Simulation summary

PBEsol predicts that Ba₂ZnAsP (Ima2) has a formation energy of -0.96 eV per atom. PBEsol predicts that MgGaAlSe₂Te₂ (C2) has a static dielectric constant of 10.2. N12 predicts that Mg₂PN₃ (Cmc2₁) has a calculated band gap of 4.03 eV. As measured, it has a band gap of 5.0 eV (powder, diffuse reflectance). GFN1-xTB (tight binding) gives ZrS (I41md) a lowest optical phonon at the zone centre (negative if imaginary) of 85.54 cm⁻¹.